First-principles data

monoclinic potassium lead chloride (KPb2Cl5) in P21/c was studied in DFT-r2SCAN (remark: it relaxed far from the starting structure), where its bulk modulus equals 25 GPa.

As measured, KBr (Fm-3m) has a bulk modulus of 14.8 GPa (rocksalt, 293 K). Within DFT-PBE, rock-salt KBr in Fm-3m is found to have a bulk modulus of 14 GPa.

Measurements on DyVO4 (I41/amd) find a bulk modulus of 140 GPa (from the elastic constants). Within DFT-r2SCAN, zircon dysprosium orthovanadate is found to have a bulk modulus of 145 GPa.

As measured, PbMoO4 (I41/a) has a bulk modulus of 71 GPa. wulfenite (PbMoO4) in I41/a was studied in revTPSS, where its bulk modulus equals 71 GPa.

Experimentally, CaMgSi2O6 (C2/c) has a bulk modulus of 113 GPa (diopside). Within AFQMC, under hydrostatic pressure, diopside (calcium magnesium disilicate) (single point on the r2SCAN geometry) (remark: in a supercell of 20 atoms, carried to the infinite crystal by the RPA) is found to have a bulk modulus of 112 GPa.

Within LAK, CuSiO3·H2O dioptase is found to have a bulk modulus of 101 GPa.

When BaFeSi4O10 (P4/ncc) is measured, the bulk modulus is 62 GPa (gillespite I (tetragonal), single crystal, isothermal, static compression). BaFeSi4O10 in P4/ncc was studied in DFT-HSE06, where its bulk modulus equals 88 GPa.

As measured, MoSe2 (P63/mmc) has a bulk modulus of 45.7 GPa. Within PBE0, 2H-molybdenum(IV) selenide is found to have a bulk modulus of 26 GPa.

Experiment gives GaS (P63/mmc) a bulk modulus of 37 GPa. beta-gallium monosulfide was studied in rVV10, Reuss's bound, as under hydrostatic pressure, where its bulk modulus equals 32 GPa.

In the lab, MoSi2 (I4/mmm) shows a bulk modulus of 188.7 GPa (tetragonal, 298 K, about 95% dense, 5.966 g/cc). Within HSE06+D3, alpha-moly disilicide in I4/mmm is found to have a bulk modulus of 252 GPa.

In experiments on NaNiO2 (C2/m), the bulk modulus is 119.6 GPa (monoclinic Jahn-Teller distorted layered, 290 K, high-pressure neutron powder diffraction). O'3-sodium nickel dioxide was studied in PBE0, where its bulk modulus equals 128 GPa.

Within PBE+D3, Reuss's bound, as under hydrostatic pressure, tetragonal copper(II) metaarsenite (CuAs2O4) in P42/mbc is found to have a bulk modulus of 27 GPa.

In experiments on MnFe2O4 (Fd-3m), the bulk modulus is 185 GPa (spinel). Within r2SCAN+D3, spinel manganous ferrite in Fd-3m (remark: D3 may have made this false) is found to have a bulk modulus of 174 GPa.

Experiment gives CsPb2Br5 (I4/mcm) a bulk modulus of 11.5 GPa (tetragonal layered, high-pressure diffraction). tetragonal CsPb2Br5 in I4/mcm was studied in DFT (LDA), where its bulk modulus equals 22 GPa.

Within rVV10, ulexite (NaCaB5O6(OH)6·5H2O) is found to have a bulk modulus of 44 GPa.

In experiments on HfC (Fm-3m), the bulk modulus is 241 GPa (298 K). rock-salt hafnium(IV) carbide was studied in PBEsol, Reuss's bound at 300 K, on the crystal relaxed again in that, where its bulk modulus equals 242 GPa.

When BaMgF4 (Cmc21) is measured, the bulk modulus is 60.65 GPa (orthorhombic, 293 K, adiabatic, Hill average of measured single-crystal constants, ultrasonic pulse). orthorhombic barium magnesium tetrafluoride (BaMgF4) in Cmc21 was studied in rVV10, where its bulk modulus equals 60 GPa.

Measurements on SrCl2 (Fm-3m) find a bulk modulus of 33.5 GPa (fluorite, single crystal, 300 K, adiabatic, Hill average from single-crystal elastic constants, ultrasonic pulse). fluorite-type SrCl2 in Fm-3m was studied in r2SCAN+D3, where its bulk modulus equals 39 GPa.

In the lab, BaMoO4 (I41/a) shows a bulk modulus of 56 GPa (scheelite, high-pressure synchrotron powder X-ray diffraction). Within optB88-vdW, under hydrostatic pressure, tetragonal barium molybdate(VI) is found to have a bulk modulus of 64 GPa.

As measured, Bi (R-3m) has a bulk modulus of 31.3 GPa (cast). rhombohedral elemental bismuth in R-3m was studied in PBE+D3, where its bulk modulus equals 40 GPa.

Within DFT-PBE, Co3Al2Si3O12 garnet is found to have a bulk modulus of 159 GPa.

Within BLYP, orthorhombic CuSe3Br in Pmna (remark: it relaxed far from the starting structure) is found to have a bulk modulus of 13 GPa.

Experimentally, Co2SiO4 (Pnma) has a bulk modulus of 150.2 GPa (olivine). Within r2SCAN0, orthorhombic dicobalt silicate (Co2SiO4) in Pnma is found to have a bulk modulus of 158 GPa.

In experiments on GeO2 (P42/mnm), the bulk modulus is 265 GPa (rutile, single crystal, isothermal, K' assumed 4, diamond anvil cell XRD). Within HSE06+D3, rutile GeO2 in P42/mnm is found to have a bulk modulus of 268 GPa.

In experiments on Ca4Al6WO16 (sodalite type), the bulk modulus is 59 GPa. Within rev-vdW-DF2, sodalite-type Ca4Al6WO16 in I-43m is found to have a bulk modulus of 84 GPa.

In experiments on SnO2 (P42/mnm), the bulk modulus is 218 GPa (rutile, K' assumed 7). Within vdW-DF2, rutile tin(IV) oxide is found to have a bulk modulus of 151 GPa.

When EuS (Fm-3m) is measured, the bulk modulus is 61 GPa (298 K). rock-salt europium sulphide in Fm-3m was studied in PBE0, where its bulk modulus equals 51 GPa.

When LaTe (Fm-3m) is measured, the bulk modulus is 55 GPa. rock-salt LaTe in Fm-3m was studied in r2SCAN0, where its bulk modulus equals 62 GPa.

Experiment gives PbF2 (Fm-3m) a bulk modulus of 64 GPa (neutron diffraction under pressure). PbF2 in Fm-3m was studied in DFT-PBE, where its bulk modulus equals 67 GPa.

Measurements on CaMgSiO4 (Pnma) find a bulk modulus of 113 GPa (monticellite, 300 K). calcium magnesium orthosilicate olivine was studied in vdW-DF-cx, where its bulk modulus equals 105 GPa.

hexagonal holmium manganite in P63cm was studied in r2SCAN+D3, where its bulk modulus equals 177 GPa.

Experimentally, Ba2YCu4O8 (Cmmm) has a bulk modulus of 120 GPa (adiabatic). Within r2SCAN+rVV10, Y-124 (Y-124) is found to have a bulk modulus of 126 GPa.